Computed values

α-nickel molybdate (#12); r2SCAN meta-GGA (remark: doubtful); hole mass (harmonic mean over directions): 2.755 m_e
C10H8I2N2Ni (#15); TASK (remark: doubtful); electron effective mass: 3.82 m_e
Sc5Sb (#65), at p = 1 GPa; r2SCAN meta-GGA; volume: 23.2 Å³/atom
Nb4Ag3Au5 (#107); GGA-PBEsol; formation energy: -0.09 eV/atom
Ta3Si (#82); HSE06 hybrid DFT; density of states within about 0.4 eV of the Fermi level: 0.458 states/eV per atom
WTi2S6 (#162); GGA-PBEsol; reflectance at 589 nm: 50.33 %; refractive index at 589 nm: 3.030; extinction coefficient at 589 nm: 2.857; refractive index at 193 nm: 1.704; extinction coefficient at 193 nm: 1.668
ordered AgZnAl0.5Ga0.5Se3 (#1), uniaxial [010] strain of -4.5%; r2SCAN meta-GGA; electron effective mass: 0.13 m_e
Ba2SiO4 (P21/m), -2.4% biaxial strain in the (100) plane; MACE-MPA-0+D3(BJ) (machine-learned potential); volume: 17.3 Å³/atom [experimental value: unstrained Ba2SiO4 (Pnma): volume 15.84 Å³/atom (diffraction)]
VSn2S6 (#12); rVV10; formation energy: -0.58 eV/atom
Nb5V2 (R-3m); OFR2; volume: 16.4 Å³/atom
C4H20B4Br2N2O6 (P-1), at 3 GPa; r2SCAN+D3(BJ)-ATM+SOC (remark: doubtful); electron effective mass: 9.20 m_e
Ti3HfCN3 (#123), uniaxial [110] strain of +4.5%; OFR2; density of states within about 0.2 eV of the Fermi level: 0.401 states/eV per atom
titanium phosphide (#225); r2SCAN meta-GGA; volume: 15.5 Å³/atom
W3VSe8 (#187), under biaxial strain of -1.6% in the (10-10) plane; rev-vdW-DF2; volume: 20.0 Å³/atom
MgCu2In2S5 (#1), chemically ordered, P1; PET-OMat-S (machine-learned potential); volume: 22.1 Å³/atom
MgPd5Cd2 (#139); PET-MAD-S 1.6 (machine-learned potential); elastic constant C44: 74.58 GPa; Poisson's ratio (Hill average): 0.354; longitudinal speed of sound in a polycrystal: 4.138 km/s; transverse speed of sound in a polycrystal: 1.966 km/s; elastic Debye temperature: 260.7 K